DFT results

[rMS-RPBEl] BaPt2In (P6_3/mmc, #194), (10-10) surface, 12.0 Å thick film: calculated bandgap = 0.00 eV
[rSCAN] Y3ZnAl2 (P-3m1, #164): calculated bandgap = 0.00 eV
[r2SCAN] Mg2YAu (Cmcm, #63), (110) surface, 12.1 Å thick film: calculated bandgap = 0.00 eV
[LAK] SnO2 (Fd-3m, #227), (001) surface, 6.7 Å thick film: calculated bandgap = 1.68 eV [experiment: bulk SnO2 (rutile, P42/mnm): band gap 3.59 eV]
[HSE06] MnCu3Al4 (P4/mmm, #123), (110) surface, 4.1 Å thick film: calculated bandgap = 0.00 eV
[TASK] NbPtS2Se2 (Pm, #6), sheet, 2-layer-thick film: calculated bandgap = 0.00 eV
[PBEsol] PtNiAl3 (P21/m): calculated bandgap = 0.00 eV
[r²SCAN+D3(BJ)-ATM] ZrO2 (C2/m, #12), (010) surface, 16.3 Å thick film: calculated bandgap = 4.26 eV [experiment: bulk ZrO2 (phase not stated): band gap 5.8 eV (indirect)]
[PBEsol] ScGaAl2O6 (P-3m1, #164): calculated bandgap = 3.37 eV
[PBEsol] IrRh3 (Pm-3m, #221), (111) surface, 8.8 Å thick film: calculated bandgap = 0.00 eV
[evGW0@r²SCAN] Bi2Te3 (R3m): calculated bandgap = 0.72 eV [experiment: Bi2Te3 (rhombohedral tetradymite, R-3m): band gap 0.15 eV (spectroscopy)]
[HISS] Y2Fe3Si (P6_3/mmc, #194), (10-10) surface, 13.2 Å thick film: calculated bandgap = 0.00 eV
[HSE06] Ga2Al2BAs5 (R3m, #160), (11-20) surface, 7.8 Å thick film: calculated bandgap = 1.56 eV
[HISS] BaH2TeO2F4 (Pmn2_1, #31), (100) surface, 4.1 Å thick film: calculated bandgap = 7.18 eV [experiment: bulk BaH2TeO2F4 (Pmn21): optical gap 5.9 eV]
[HSE06] Rh5Si2Ge (Pbam, #55): calculated bandgap = 0.00 eV
[HISS] Ti4MoN4 (I4/m, #87), (100) surface, 13.2 Å thick film: calculated bandgap = 0.00 eV
[PBEsol+DMFT] L21 Rh2NiSn: calculated bandgap = 0.00 eV
[HSE06] Zr2PbC MAX phase: calculated bandgap = 0.00 eV
[HSE06] Hf2Ta3VC6 (C2/m, #12), (100) surface, 9.4 Å thick film: calculated bandgap = 0.00 eV
[HSE06] Fr2TlAlF6 (Fm-3m, #225): calculated bandgap = 6.78 eV
[HSE06+D3] NaAlP2Se6 (C2, #5), sheet, 3-layer-thick film: calculated bandgap = 2.99 eV
[HSE06] Ba2AuCu (Amm2, #38): calculated bandgap = 0.00 eV
[HSE06] ScRuNiZn (F-43m, #216), (110) surface, 4.3 Å thick film: calculated bandgap = 0.00 eV
[HSE06] ScNi2Sb (P6_3/mmc, #194): calculated bandgap = 0.00 eV